Computed values

GGA-PBEsol predicts that silicon (space group No. 141) (under -0.8% of biaxial strain in the (001) plane) has an a-axis length of 3.822 angstrom and a c lattice constant of 5.459 angstrom.
GGA-PBEsol gives a (001) film of TiSi (about 10 Å thick) an a-axis length of 3.625 angstrom, a b of 6.461 angstrom, a mean NN distance of 2.450 angstrom and a thickness between the outermost atoms of 9.107 angstrom.
LDA predicts that Cd$_{2}$ZnSTe$_{2}$ (space group No. 44) has an a-axis length of 4.239 angstrom, a b of 4.302 angstrom, a c lattice constant of 18.16 angstrom, a volumetric mass density of 5.791 g/cm³, a mean NN distance of 2.565 angstrom and an avg. distance from S to its 4 NNs of 2.465 angstrom.
GGA-PBEsol predicts that TaNb$_{3}$P$_{4}$ (space group No. 8) has an a-axis length of 11.76 angstrom, a b of 3.321 angstrom, a c lattice constant of 6.628 angstrom, a volumetric mass density of 7.804 g/cm³, a mean NN distance of 2.515 angstrom and a β (conventional cell) of 106.4 degrees.
r²SCAN predicts that Mg$_{3}$ZnIn$_{2}$ (space group No. 189) has an a-axis length of 5.668 angstrom and a c lattice constant of 4.686 angstrom.
r²SCAN gives Ba3S2Se (space group P-6m2) an a-axis length of 4.512 angstrom and a c lattice constant of 11.64 angstrom.
GGA-PBE gives Si at the As position in ZnSnPAs (space group No. 25) (12.5% Si) an a-axis length of 4.101 angstrom, a b of 4.126 angstrom, a c lattice constant of 5.797 angstrom, an average bond length at the dopant site (4 nearest neighbors) of 2.490 angstrom and a relative change in volume per atom of -0.484 %.
GGA-PBE gives In substituting for Mg in antifluorite Mg2Ge (space group Fm-3m) (1 in 16) an a-axis length of 6.446 angstrom, an average bond length at the dopant site (4 nearest neighbors) of 2.836 angstrom and a relative change in volume per atom of 1.224 %.
PBE+D3(BJ) gives nevskite (BiSe) (space group P-3m1) an a-axis length of 4.214 angstrom and a c lattice constant of 22.64 angstrom. When it is measured, a = 5.99 Å (298 K).
GGA-PBEsol gives cubic GeTe (space group Fm-3m) an a-axis length of 5.905 angstrom, a volumetric mass density of 6.460 g/cm³, a mean NN distance of 2.952 angstrom and a shortest nearest-neighbor distance of 2.952 angstrom. When it is measured, a = 6.02 Å (cubic) and the density is 6.16 g/cm³ (cubic, 298 K).
GGA-PBEsol gives rhombohedral BTO (under +1% of biaxial strain in the (0001) plane) an a-axis length of 5.706 angstrom and a c lattice constant of 6.923 angstrom. Experimentally, unstrained BaTiO3 (R3m) has a = 5.655, c = 6.955 Å (diffraction).
GGA-PBE gives InGaN$_{2}$ (space group No. 8) an a-axis length of 12.49 angstrom, a b of 3.390 angstrom, a c lattice constant of 5.911 angstrom, a volumetric mass density of 6.380 g/cm³, a mean NN distance of 2.024 angstrom and a β (conventional cell) of 117.8 degrees.
r²SCAN predicts that Nb2Cr2CN (space group P4mm) has an a-axis length of 3.046 angstrom, a c lattice constant of 7.299 angstrom, a volumetric mass density of 7.743 g/cm³, a mean NN distance of 2.070 angstrom and a shortest nearest-neighbor distance of 2.008 angstrom.
r²SCAN predicts that CsBe2BO3F2 (space group R32) has an a-axis length of 4.459 angstrom and a c lattice constant of 21.36 angstrom. Experiment gives it a = 4.457, c = 21.31 Å (293 K, diffraction).
GGA-PBEsol predicts that Ba at the Rb position in rubidium chloride (space group No. 65) (under -1.2% of biaxial strain in the (110) plane, 25% Ba) has an a-axis length of 5.432 angstrom, a b of 5.477 angstrom, a c lattice constant of 3.841 angstrom, an average bond length at the dopant site (8 nearest neighbors) of 3.336 angstrom and a relative change in volume per atom of -0.876 %.
GGA-PBEsol gives Sn substituting for As in Cu3AsSe4 (space group I-42m) (1 in 4) an a-axis length of 5.548 angstrom, a c lattice constant of 11.05 angstrom, an average bond length at the dopant site (4 nearest neighbors) of 2.572 angstrom and a relative change in volume per atom of 0.961 %.
GGA-PBEsol predicts that wurtzite boron arsenide has an a-axis length of 3.361 angstrom and a c lattice constant of 5.565 angstrom.
r²SCAN gives Hf at the Ca position in CaPd$_{2}$Ge$_{2}$ (space group No. 139) (1 in 5) an a-axis length of 4.245 angstrom, a c lattice constant of 10.15 angstrom, an average bond length at the dopant site (16 nearest neighbors) of 3.245 angstrom and a relative change in volume per atom of -2.569 %.
GGA-PBEsol gives a thin (110)-oriented layer of Sc$_{2}$PtZn (about 9 Å thick) an a-axis length of 4.627 angstrom, a b of 6.544 angstrom, a mean NN distance of 2.707 angstrom and a thickness between the outermost atoms of 7.165 angstrom.
rev-vdW-DF2 predicts that 1T-titanium(IV) sulfide (under +1% of biaxial strain in the (0001) plane) has an a-axis length of 3.417 angstrom and a c lattice constant of 5.626 angstrom. Experimentally, unstrained TiS2 (P-3m1) has a = 3.41, c = 5.702 Å (298 K, powder X-ray diffraction).
GGA-PBE predicts that InAlZnO$_{4}$ (space group No. 160) has an a-axis length of 3.294 angstrom, a c lattice constant of 25.96 angstrom, a volumetric mass density of 5.537 g/cm³, a mean NN distance of 1.969 angstrom and an avg. distance from Al to its 5 NNs of 1.900 angstrom.
PBE+D3(BJ) predicts that α-stannous oxide (space group No. 129) has an a-axis length of 3.838 angstrom and a c lattice constant of 4.747 angstrom. Measurements on it find a = 3.793 Å (litharge type (B10)).
r²SCAN predicts that Ge substituting for Si (site 2 of 2) in SnSi5C6 (space group P31m) (1 in 15) has an a-axis length of 5.476 angstrom, a c lattice constant of 5.185 angstrom, an average bond length at the dopant site (4 nearest neighbors) of 1.990 angstrom and a relative change in volume per atom of 0.773 %.
GGA-PBE gives Sn3Si15Ge17Sb (space group R3m) an a-axis length of 12.14 angstrom and a c lattice constant of 19.79 angstrom.